DFT results

crystal & space group & case & theory & remark & result & experiment \\
\hline
tetragonal Ni$_2$YLa$_2$B$_2$N$_3$(100) surface & I4/mmm & film thickness 7.3 Å & LDA & doubtful: it includes the strain energy of another functional's geometry & γ$_{surf}$ 1.83 J/m² & - \\
tetragonal Ag$_2$RuV(101) surface & P4/nmm & film thickness 8.6 Å & HSE06 & - & WF 4.26 eV & - \\
hexagonal SnCuGd$_3$S$_7$ & P6$_3$ & - & PBEsol & - & maximum local spin moment 6.919 μ_B & - \\
orthorhombic AlGaN$_2$(010) surface & Pna2$_1$ & film thickness 6.3 Å & r2SCAN & - & γ$_{surf}$ 2.23 J/m² & - \\
tetragonal Sn$_2$Mg$_2$Sr(100) surface & P4/nmm & film thickness 7.1 Å & r2SCAN & - & γ$_{surf}$ 0.62 J/m² & - \\
hexagonal In$_2$Pt$_4$LaCa(11-20) surface & P-6m2 & film thickness 6.9 Å & PBEsol & - & WF 3.73 eV & - \\
tetragonal InAgMg$_2$Ba & I4mm & Zn at the Ag position, 11.1% Zn doping & r2SCAN & - & average DOS within approximately ±0.4 eV of the Fermi level 0.639 states/eV per atom & - \\
MnHg7S8 & P-4m2 & far pair & TM & - & total magnetization of the cell 9.926 μ_B; maximum local spin moment 4.243 μ_B & - \\
chalcopyrite AgAlS2 & I-42d & I substituting for S, 1 in 16 & HSE06 & - & calculated largest spacing between adjacent energy levels near the Fermi level 2.601 eV; calculated gap between the highest occupied and lowest unoccupied levels 0.000 eV & AgAlS2 (I-42d): band gap 3.19 eV (the energy of the direct band-edge exciton, at 300 K, by thermoreflectance spectroscopy, on a single crystal) \\
monoclinic InSbS$_4$ & P2/m & ultrathin sheet, thickness 1 layer & r²SCAN-L & - & calculated band-gap energy 0.68 eV & - \\
W$_5$V$_2$ & - & (001)-oriented film, parent-cubic {310} orientation, with a thickness of about 14 Å & HSE06 & - & WF 3.90 eV & - \\
Hf2PdCu2 & P4/mbm & (100) surface, 6.8 Å film & SevenNet-0 (machine-learned potential) & - & γ$_{surf}$ 1.74 J/m² & - \\
trigonal Ga$_8$TeSe$_5$S$_2$ & P3m1 & neutral S vacancy (site 2 of 2), cell size N$_{atoms}$ = 48 & HSE03 & - & calculated largest spacing between adjacent energy levels near the Fermi level 0.470 eV; calculated gap between the highest occupied and lowest unoccupied levels 0.470 eV & - \\
rhombohedral Sn$_4$SbP$_2$ & R-3m & In at the Sn position (6-fold site), 1-in-16 replacement & r2SCAN & - & energy of substitution -0.24 eV & - \\
trigonal WAlLaO$_6$(11-20) surface & P312 & film thickness 5.1 Å & HSE06 & - & calculated direct band gap 4.561 eV & - \\
AlB2-type TaB2 & P6/mmm & - & PBEsol & - & average DOS within approximately ±0.2 eV of the Fermi level 0.326 states/eV per atom; mean magnitude of the group velocity on the Fermi surface 8.900 10⁵ m/s & - \\
orthorhombic VNbO$_5$ & Pnma & Br at the O position (site 3 of 4), 1-in-20 replacement & r²SCAN+rVV10 & - & total magnetization of the cell 0.916 μ_B; maximum local spin moment 0.128 μ_B & - \\
monoclinic Zn$_4$CdMgP$_4$ & C2/m & - & SOGGA & - & atomic volume 17.2 Å³ per atom & - \\
FrCsAu6Se4 & C2/m & - & PET-MAD-S 1.6 (machine-learned potential) & - & atomic volume 31.2 Å³ per atom & - \\
trigonal Cs$_2$Sb$_2$Al$_2$O$_7$(10-11) surface & P-3m1 & film thickness 8.7 Å & PET-OMat-S (machine-learned potential) & - & γ$_{surf}$ 0.64 J/m² & - \\
NiAs-type CuSn & - & Sb at the Sn position, 1-in-16 replacement & AM05 & - & average DOS within approximately ±0.4 eV of the Fermi level 0.329 states/eV per atom & - \\
trigonal Bi$_2$VZr$_3$Hf$_3$ & P31m & Ti at the Zr position, 1-in-9 replacement & r2SCAN & - & unit cell dimension a 7.791 Å; c-axis lattice parameter 3.795 Å; mean distance between the dopant and its 13 nearest neighbours 3.275 Å; ΔV/V (per-atom volumes) -0.660 % & - \\
rhombohedral SrCsBr$_3$(11-20) surface & R3c & film thickness 12.5 Å & HSEsol & - & ionization potential 7.35 eV & - \\
rhombohedral Cu$_3$Ag$_4$ & R3m & neutral Cu self-interstitial, 28-atom simulation cell, Ag-rich chemical potentials & MACE-MPA-0 (machine-learned potential) & - & formation energy E$_f$ 1.37 eV & - \\
YbPtGe & Pnma & (001) surface, 14.9 Å film & SevenNet-0 (machine-learned potential) & - & γ$_{surf}$ 1.05 J/m² & - \\
tetragonal AlGaFe(110) surface & I4mm & film thickness 10.7 Å & MGGAC & - & WF 4.47 eV & - \\
SnPtS4 & P3m1 & P substituting for S (site 2 of 4), 1 in 16 & rev-vdW-DF2 & doubtful: the moment doesn't fit the electron count, so bands are partly filled on this k-mesh & total magnetization of the cell 0.876 μ_B; maximum local spin moment 0.146 μ_B & - \\
monoclinic AlAg$_2$Co$_3$(100) surface & C2/m & film thickness 16.2 Å & PBEsol & doubtful: the cells may differ in a second way, such as a distortion that only some of them made, so their differences needn't come from the stated change & γ$_{surf}$ 1.83 J/m² & - \\
trigonal NbTi$_4$ZrN$_6$ & P3m1 & neutral Nb vacancy, vs. pure elements, 48 atoms/cell & r2SCAN & - & formation energy E$_f$ 1.07 eV & - \\
B2 VRu & Pm-3m & - & r2SCAN & doubtful: a missing or small moment may come from starting with too little spin, or none & unit cell dimension a 2.986 Å; ρ 9.479 g/cm³; average nearest-neighbour interatomic distance 2.586 Å; mean Ru–neighbor distance (8 nearest neighbors) 2.586 Å & a = 3 Å (diffraction) \\
orthorhombic Ru$_6$ZrHf$_5$(010) surface & Cmmm & film thickness 13.6 Å & HSE06 & doubtful: it includes the strain energy of another functional's geometry & γ$_{surf}$ 2.66 J/m² & - \\
monoclinic Ta$_2$FeS$_6$ & Cm & - & PET-OMat-S+D3(BJ) (machine-learned potential) & - & atomic volume 17.4 Å³ per atom & - \\